Sn2GeSiO8 (space group Cmm2), Bi substituting for Sn (site 1 of 2), 1 in 8 by PBE -> a 6.534 Å, b lattice parameter 6.521 Å, unit-cell edge length c 6.104 Å, ⟨d⟩ from the doped site to its 6 NNs 2.181 Å, per-atom volume change ΔV/V0 1.801 %
indium monoselenide (space group R3m), sheet, layer count 3 by PBE+D3(BJ) -> theoretical Eg^dir 0.883 eV; vs experimental value: bulk InSe (rhombohedral, R3m): smallest direct gap = 1.35 eV
NbTaLi2O6(11-20) slab (space group R-3), 10.4 Å thick film by PBE -> EA 3.59 eV
zinc germanium nitride(11-20) slab (space group R3m), 8.1 Å thick film by PET-MAD-S 1.6 (machine-learned potential) -> γ_surf 1.39 J/m2
BiSbTe3 (space group R3m), sheet, 1 layer thick by PBE+D3 (remark: doubtful) -> ionization energy 5.05 eV
CdZn2S2Se (space group Imm2), (100) surface, 4.0 Å film by HSE06@PBE -> theoretical band-gap energy 3.29 eV
Cu4Pt(10-11) slab (space group R-3m), 9.1 Å thick film by MACE-MPA-0 (machine-learned potential) -> γ_surf 1.54 J/m2
AlCoRhTi(110) slab (space group P4mm), 4.2 Å thick film by RPBE (remark: doubtful: it includes the strain energy of another functional's geometry) -> γ_surf 1.55 J/m2
VNbO4 (space group Cmmm) by PBEsol -> mean density of states in a window of roughly ±0.4 eV centred on EF 0.542 states/eV per atom, near-EF spin polarization 76.48 %, highest spin moment of any atom 1.194 Bohr magnetons
YB2C2 (space group P4/mbm), neutral B vacancy (VB), relative to the pure elements, supercell of 40 atoms by PBEsol -> formation enthalpy 3.07 eV
Pb4S3Se (space group R-3m), (10-10) surface, 6.2 Å film by PW91 (remark: doubtful: it includes the strain energy of another functional's geometry) -> γ_surf 0.40 J/m2
titanium disilicide, (001) film, thickness ≈ 9 Å, Ta substituted for the outermost Ti by SCAN -> mean density of states in a window of roughly ±0.2 eV centred on EF 0.581 states/eV per atom
β-Ga2O3 (space group C2/m), (100) surface, 17.9 Å film by HSE06@PBE -> ionization energy 8.33 eV
nickel monosilicide, (001) film, ~11 Å thick by PBE -> a 3.341 Å, b lattice parameter 5.197 Å, average nearest-neighbour interatomic distance 2.285 Å, separation of the outermost nuclei along the surface normal 9.926 Å
HfTi2CN2(110) slab (space group I4/mmm), 8.8 Å thick film by r2SCAN -> γ_surf 1.37 J/m2
Y2InAlO6 (space group R3) by SCAN -> theoretical band-gap energy 4.44 eV
Zn3S2Se (space group P2_1), neutral Se-on-S antisite (SeS) (site 2 of 2), relative to the pure elements, supercell of 24 atoms by PBE+D3(BJ) -> formation enthalpy 0.51 eV
Ru2GeSi (space group P4/mmm) by WC -> theoretical band-gap energy 0.00 eV; vs experimental value: RuSi0.5Ge0.5 (alloy, P213): band gap = 0.2 eV (electrical transport)
ZrHf2Si3N8 (space group P1), neutral N vacancy (VN) (site 1 of 8), periodic cell with 28 atoms by PBE -> net μ_spin per cell 0.999 Bohr magnetons, highest spin moment of any atom 0.100 Bohr magnetons
cadmium stannate (space group Fd-3m) by r2SCAN -> a 9.222 Å; vs experimental value: a = 9.206 Å (cubic spinel)
Pd2SrGe2 (space group I4/mmm), substitutional Y on the Sr site (YSr), on 1 of 5 sublattice sites by r2SCAN -> a 4.380 Å, unit-cell edge length c 10.18 Å, ⟨d⟩ from the doped site to its 18 NNs 3.379 Å, per-atom volume change ΔV/V0 -2.019 %
FeCo(100) slab (space group Cmmm), 4.2 Å thick film by WC (remark: doubtful: it includes the strain energy of another functional's geometry) -> γ_surf 3.71 J/m2
As4P (space group Cm), neutral As vacancy (VAs) (site 4 of 8), P-rich case, periodic cell with 30 atoms by PBE (remark: doubtful: it includes the strain energy of another functional's geometry) -> formation enthalpy 1.36 eV
monoclinic LiYO2 (space group P21/c), (010) surface, 6.1 Å film by HSE06@PBE -> theoretical Eg^dir 4.307 eV
ZnPtO2 (space group P4/nmm), sheet, layer count 2 by LDA -> ionization energy 5.99 eV
SiGe (space group R3m), substitutional B on the Si site (BSi) (next to 3 Ge and 1 Si), biaxially strained by +2.4% in the (0001) plane ({111} in cubic notation), substituted fraction 1/16 by PBEsol -> a 8.044 Å, unit-cell edge length c 9.416 Å, ⟨d⟩ from the doped site to its 4 NNs 2.152 Å, per-atom volume change ΔV/V0 -1.268 %
SnGeSi4O12 (space group C2) by SevenNet-0 (machine-learned potential) -> Hill shear modulus 29.24 GPa, Hill-averaged Young's modulus 66.56 GPa, max. Γ phonon freq. (computed cell) 1125 cm-1, Poisson's ratio (Voigt–Reuss–Hill average) 0.138, isotropic aggregate VP 4.669 km/s, polycrystalline transverse sound velocity 3.025 km/s
ZnMg2O3(001) slab (space group Immm), 17.9 Å thick film by PBEsol -> EA 2.87 eV
Ge2Si (space group Cm), substitutional P on the Si site (PSi), on 1 of 10 sublattice sites by PET-OMat-S (machine-learned potential) -> substitution energy E_sub 0.15 eV
NbTiO4(100) slab (space group I-4m2), 7.8 Å thick film by PBE -> average nearest-neighbour interatomic distance 1.889 Å, film thickness (nucleus to nucleus) 6.234 Å, minimum interatomic distance 1.801 Å
MoTiS2Se2 (space group P3m1), neutral Se-on-S antisite (SeS) (next to 3 Ti), relative to the pure elements, supercell of 24 atoms by LDA (remark: doubtful: it includes the strain energy of another functional's geometry) -> formation enthalpy 0.69 eV
Ge2ZrTiO8 (space group P2) by revTPSS (remark: doubtful: it includes the strain energy of another functional's geometry) -> E_f -2.36 eV per atom